DFT results

HISS predicts that Heusler Co2MnGa (#225) (+4.5% uniaxial strain along [111]) (remark: doubtful) has a lowest optical phonon at the zone centre (negative if imaginary) of 137.9 cm⁻¹.

PBEsol gives K2Sb2STe2Se (#1) a bulk modulus of 14 GPa.

PBEsol gives Cu2GaScS4 (#121) a formation energy of -0.90 eV per atom.

PBEsol gives Ti2Ni (#139) (on the lattice of Ti2Au) a density of states within about 0.2 eV of the Fermi level of 1.092 states/eV per atom, a mean Fermi velocity of 2.545 10⁵ m/s, a Drude plasma energy (mean over directions) of 3.896 eV, a Drude plasma energy (in the basal plane) of 3.747 eV, a Drude plasma energy (along c) of 4.177 eV and a resistivity times mean free path, ρλ (mean over directions) of 10.52 10⁻¹⁶ Ω m².

r2SCAN predicts that MgZn5CdO7 (Cm) has a hole mass (harmonic mean over directions) of 0.637 m_e, a highest zone-centre vibration of the computed cell of 597.0 cm⁻¹ and an energy of mixing from MgZn6O7 and MgCd6O7 in the Imm2 structure of 7.489 meV/atom.

PBEsol gives D1a Ni4W a lowest optical phonon at the zone centre (negative if imaginary) of 182.2 cm⁻¹.

MACE-MPA-0+D3(BJ) (machine-learned potential) predicts that CaZn3O4 (#166) has a formation energy of -1.87 eV per atom.

PET-OMat-S (machine-learned potential) gives Ge7Si9 (#156) a mean lattice thermal conductivity at 300 K of 53.19 W/(m K), a lattice thermal conductivity across the c axis at 300 K of 63.08 W/(m K), a lattice thermal conductivity along the c axis at 300 K of 33.41 W/(m K) and a mean lattice thermal conductivity at 300 K with a single isotope of each element of 60.79 W/(m K).

N12 predicts that ScCuSSe (C2/m) has a volume of 18.8 Å³ per atom.

MACE-MPA-0 (machine-learned potential) predicts that Hf4InGa (#12) has a volume of 20.8 Å³ per atom.

PBEsol predicts that Sr2Ni3P4 (#115) (on the lattice of Ca2Ni3P4) has a resistivity from phonons at 300 K (in the basal plane) of 22.33 μΩ cm, a resistivity from phonons at 300 K (along c) of 24.59 μΩ cm, an electron-phonon coupling constant λ of 0.324 and an electrons' mean free path at 300 K of 6.827 nm.

r2SCAN gives NiGe2 (Pnnm) a density of 7.369 g/cm³, a mean distance to the nearest neighbour of 2.388 Å, a lattice constant a of 5.690 Å, a lattice constant b of 5.790 Å, a lattice constant c of 2.790 Å and a mean distance from the Ge site to its 6 nearest neighbours of 2.552 Å.

MGGAC gives LaFClI (#160) (+0.75% biaxial strain in the (0001) plane) a computed smallest direct gap of 3.804 eV.

SCAN0 predicts that wurtzite cadmium sulfide (#186) (+0.5% uniaxial strain along [1-100]) has a computed band gap of 3.01 eV. When unstrained CdS (P63mc) is measured, the band gap is 2.4 eV (295 K).

optB88-vdW gives TaMo2C (#194) a density of states within about 0.2 eV of the Fermi level of 0.769 states/eV per atom.

r2SCAN gives SnSi7 (#38) (+2.25% uniaxial strain along [001]) a longest distance from Si to its first shell of neighbours of 2.543 Å and a mean transverse strain of -0.584 %.

r2SCAN+rVV10 predicts that yttrium oxyiodide (#166) has a volume of 23.4 Å³ per atom.

RPA@r2SCAN gives CsHBrI (#6) a formation energy of -1.09 eV per atom.

PBEsol+D3(BJ) predicts that In7P5Sb2 (R3m) (remark: doubtful: it includes the strain energy of another functional's geometry) has a formation energy of -0.05 eV per atom.

r2SCAN gives platinum monoboride (#194) a density of states within about 0.2 eV of the Fermi level of 0.449 states/eV per atom and a mean Fermi velocity of 5.852 10⁵ m/s.

PET-MAD-S 1.6 (machine-learned potential) gives TaRuAl (#107) a volume of 15.2 Å³ per atom.

PET-OMat-S+D3(BJ) (machine-learned potential) gives H3SBr (#160) (+1.5% uniaxial strain along [1-100]) a lowest optical phonon at the zone centre (negative if imaginary) of 117.9 cm⁻¹.

r2SCAN+SOC gives Ca4Cu4Sb3As (#107) a density of states within about 0.4 eV of the Fermi level of 0.101 states/eV per atom and an energy of mixing from CaCuAs and CaCuSb in the P4/nmm structure of 4.128 meV/atom.

mBEEF gives Ra2ZnF6 (#164) a computed band gap of 6.41 eV.

r2SCAN gives HfTaNbAu (F-43m) a density of 14.72 g/cm³, a mean distance to the nearest neighbour of 2.876 Å, a lattice constant a of 6.642 Å and a mean distance from the Au site to its 8 nearest neighbours of 2.876 Å.

PET-OMat-S+D3(BJ) (machine-learned potential) predicts that indium vanadate (#63) (-0.8% uniaxial strain along [100]) has a volume of 13.9 Å³ per atom. Measurements on unstrained InVO4 (Cmcm) find a volume of 13.53 Å³/atom (diffraction).

MACE-MPA-0 (machine-learned potential) gives SiC (P42/mnm) (+0.8% biaxial strain in the (001) plane) a volume of 11.2 Å³ per atom. When unstrained SiC (24-layer polytype, R3m) is measured, the volume is 10.37 Å³/atom (diffraction).

HSE06 predicts that Ti2PtPd (#65) (remark: doubtful: it includes the strain energy of another functional's geometry) has a formation energy of -0.78 eV per atom.

r2SCAN gives TiMn2Ga (#225) (+2.4% biaxial strain in the (001) plane) (remark: doubtful) a density of 6.467 g/cm³, a mean distance to the nearest neighbour of 2.668 Å, a shortest distance from Ga to its first shell of neighbours of 2.668 Å, a longest distance from Ga to its first shell of neighbours of 2.668 Å and a strain normal to the (001) plane of -2.231 %.

MGGAC gives Er2BiS2 (I4/mmm) a magnetic moment of 1.38 μB per atom.

r2SCAN predicts that FrTl2NbS4 (#121) (+1.6% uniaxial strain along [110]) has a mean transverse strain of -0.767 %.

r2SCAN predicts that cubic perovskite strontium ferrate(IV) (-3% biaxial strain in the (110) plane) has a lowest optical phonon at the zone centre (negative if imaginary) of 164.1 cm⁻¹.